DFT results

Task: estimate the rigid-ion Morse (force field) result for CaZrO3 (space group Cmcm).
Answer: cell volume per atom 12.7 A^3/atom
As measured, CaZrO3 (Pm-3m) has a volume of 12.99 Å³/atom (diffraction).

Task: estimate the r2SCAN result for the (010) surface of ScHf₅C₆ (scandium hafnium carbide) (space group C2/m, monoclinic) (4.9 Å film).
Answer: vacuum work function 3.84 eV

Task: estimate the r2SCAN result for Sr₃CoIrO₆ (strontium cobalt iridium oxide) (space group R-3c, rhombohedral).
Answer: cell parameter a 9.619 angstrom and unit-cell parameter c 11.01 angstrom
In experiments on Sr3CoIrO6 (R-3c), a = 9.598, c = 11.138 Å (4 K, neutron powder diffraction).

Q: What does PBEsol give for La₂Rh₂Ga intermetallic (space group Cmce, orthorhombic)?
A: The bulk modulus is 96 GPa.

Task: estimate the r2SCAN result for Ag_Pd (12-fold site) in MnPd₅Ga intermetallic (space group P4/mmm, tetragonal) (1 in 20).
Answer: near-Fermi-level density of states (DOS, window half-width ≈ 0.4 eV) 0.509 states/eV per atom, near-E_F spin polarization -5.10 %, net spin magnetic moment per cell 17.22 Bohr magnetons and max. atomic spin moment m_s 4.107 Bohr magnetons

Q: What does HSE06 give for La₄PdPt₃P₂As₂O₄ (space group Fmm2, orthorhombic) (remark: doubtful: it includes the strain energy of another functional's geometry)?
A: The enthalpy of mixing ΔH_mix from the P4mm end members La₂Pd₂PAsO₂ and La₂Pt₂PAsO₂ is -9.525 meV/atom.

Q: What does PET-OMAD-S (machine-learned potential) give for Ba4AuAg2 (space group C2/m)?
A: The heat of formation is -0.27 eV/atom.

Q: What does LDA give for P_Se (next to 6 La) in La₄YSe₅ (lanthanum yttrium selenide) (space group I4/mmm, tetragonal) (1 in 25)?
A: The near-Fermi-level density of states (DOS, window half-width ≈ 0.4 eV) is 0.501 states/eV per atom.

Q: What does r2SCAN give for the (10-10) surface of Hf₂TlC (hafnium thallium carbide) (space group P6₃/mmc, hexagonal) (11.5 Å film)?
A: The vacuum work function is 3.62 eV.

Task: estimate the r2SCAN result for the (10-10) surface of CaZnO2 (space group P3121) (6.3 Å film).
Answer: surface energy σ 1.07 J/m2

Q: What does r2SCAN give for the (110) surface of Co3In2O8 (space group C2/m) (9.9 Å film)?
A: The mean distance to the closest neighbouring atom is 1.884 angstrom, the separation of the film's two opposite outermost atomic planes is 8.853 angstrom and the closest atom–atom distance is 1.721 angstrom.

Task: estimate the r2SCAN result for NaIBr₂ (space group P6₃/mmc, hexagonal).
Answer: heat of formation -1.06 eV/atom

Q: What does PBEsol give for Na_Ca in CaY₂ZrAs₄ (calcium yttrium zirconium arsenide) (space group P2/m, monoclinic) (1 in 4)?
A: The near-Fermi-level density of states (DOS, window half-width ≈ 0.4 eV) is 0.260 states/eV per atom.

Q: What does DD-r2SCANH give for S_Cl (site 2 of 2) in Na₂CaPbCl₆ (sodium calcium lead chloride) (space group R3, rhombohedral) (1 in 18) (remark: doubtful)?
A: The calculated widest DOS gap near the Fermi level E_F is 3.858 eV.

Q: What does LDA give for Cd_Li in LiNb₃O₈ (lithium triniobate) (space group P2₁/m, monoclinic) (1 in 4) (remark: doubtful: it includes the strain energy of another functional's geometry)?
A: The substitution energy E_sub is 3.22 eV.

Q: What does PET-MAD-S 1.6 (machine-learned potential) give for a sheet of CuCN2 (space group Cmcm) (1 layer) (remark: doubtful: it includes the strain energy of another functional's geometry)?
A: The heat of formation is 0.33 eV/atom.